Crystal & Symmetry & System & Method & Remark & Result & measured \\
\hline
Pb2(CO3)F2 & Cm & - & r2SCAN+rVV10 & - & atomic volume 15.3 A^3/atom & - \\
SiClF2 & P-1, no. 2 & - & r2SCAN+rVV10 with independent particles and HSE06's gap, where absorption reaches 1 per μm & by direct transitions alone, 0.20 eV above the indirect gap & photon energy at which the absorption coefficient reaches 1 μm⁻¹ 2.88 eV & - \\
CaCO3 (calcium carbonate) & P1, no. 1 & - & r²SCAN & - & theoretical density 2.80 g/cm3; E_coh per atom 6.06 eV per atom & CaCO3 (R-3c): cohesive energy 2849.3 kJ/mol (298.15 K, enthalpy of atomisation at 298 K); CaCO3 (calcite, R-3c): density 2.711 g/cm³ (298 K) \\
Rb5Na7Lu4F24 & P1 & - & r²SCAN & - & net spin moment 0.00 μB/atom & - \\
Ra2AcTaO6 (radium actinium tantalum oxide) & R3, no. 146 & - & r²SCAN & - & r2SCAN-calculated ε_inf 3.97 & - \\
LiBrO3·H2O & P1 & - & HSE & - & calculated lowest direct bandgap 6.02 eV & - \\
BaTm2Se4 (barium thulium selenide) & Pnma, no. 62 & - & r2SCAN+rVV10 & - & formation energy per atom -2.31 eV per atom & - \\
NaSH (sodium hydrogen sulfide) & P21/m, no. 11 & - & r2SCAN+rVV10 & - & calculated band gap 4.02 eV & - \\
Na2Zn2AsP & P-6m2, no. 187 & - & GGA-PBEsol & - & formation energy per atom -0.39 eV per atom & - \\
KBaSb (potassium barium antimonide) & P63/mmc, no. 194 & - & r2SCAN+rVV10 & - & max(⟨me*⟩, ⟨mh*⟩) 0.34 m0 & - \\
Ca3ZnMnO6 (calcium zinc manganese oxide) & R-3c, no. 167 & - & r²SCAN & - & largest atom-resolved magnetic moment 2.48 μ_B; magnetic polarization J 0.00 T; energy of the lowest non-ferromagnetic order relative to the ferromagnetic state -9 meV per magnetic atom & ordered moment 2.36 μB (for Mn, at 5 K, by neutron diffraction, on a powder) \\
Ba2GeS4 & Pnma, no. 62 & - & r2SCAN, of the electrons alone, at long wavelengths & - & n_max − n_min 0.108; optical refractive index 2.222 & - \\
Li2CrO3 (lithium chromium oxide) & Immm, no. 71 & - & r2SCAN+U & - & largest atom-resolved magnetic moment 1.81 μ_B; magnetic polarization J 0.48 T; Fermi-level spin polarization magnitude 100 %; energy of the lowest non-ferromagnetic order relative to the ferromagnetic state 6 meV per magnetic atom & - \\
Ba2TiSiO6 & Cm, no. 8 & - & r2SCAN+rVV10 & - & calculated band gap 4.18 eV & - \\
La2PCl & R-3m, no. 166 & - & r2SCAN+rVV10 & - & theoretical density 5.36 g/cm3; E_coh per atom 5.34 eV per atom; electronic density of states at the Fermi level N(EF) 0.456 per eV per atom & - \\
SrPdSi (strontium palladium silicide) & P213, no. 198 & - & GGA-PBEsol & - & line resistivity at 8 nm linewidth and 300 K (square cross-section) 70.6 μΩ-cm & - \\
CsLaW2O8 (cesium lanthanum double tungstate) & P-3m1, no. 164 & - & r²SCAN & without LO-TO splitting & highest Γ-point phonon frequency 986 cm^-1 & - \\
SnGeO3 & R-3 & - & r²SCAN & - & average electron effective mass 1.02 m0 & - \\
SrAlSi (strontium aluminum silicide) & P-6m2, no. 187 & - & r²SCAN & - & formation energy per atom -0.47 eV per atom & - \\
Ba7PbCl16 (barium lead chloride) & Pmmm, no. 47 & - & HSE & - & calculated band gap 5.47 eV & - \\
FrUTaO6 (francium uranium tantalum oxide) & P2/c, no. 13 & - & r²SCAN & - & net spin moment 0.00 μB/atom & - \\
NaBaSb (sodium barium antimonide) & P63/mmc, no. 194 & - & r2SCAN+rVV10 & - & electron effective mass in the lightest direction 0.291 m0; heaviest principal electron mass 0.512 m0; electron effective mass for density of states calculations 0.888 m0; energy separation to the next conduction band at the CBM 1.54 eV; mh* along the lightest direction 0.131 m0; highest hole effective mass in any crystal direction 0.465 m0 & - \\
Nd2V2O4(SeO3)4·H2O & C2/c, no. 15 & - & r2SCAN, of the electrons alone, at long wavelengths & - & optical refractive index 1.918; n_max − n_min 0.122 & - \\
chalcopyrite silver gallium telluride & - & gap: HSE06, wavelength: 589, thickness: 500 & r2SCAN+rVV10 with independent particles and HSE06's gap, at long wavelengths & - & zero-frequency IPA refractive index n(0) 3.04; zero-frequency birefringence at the independent-particle level 0.004 & refractive index 3.3 (chalcopyrite), size of the birefringence 0.017 (at 15000 nm) \\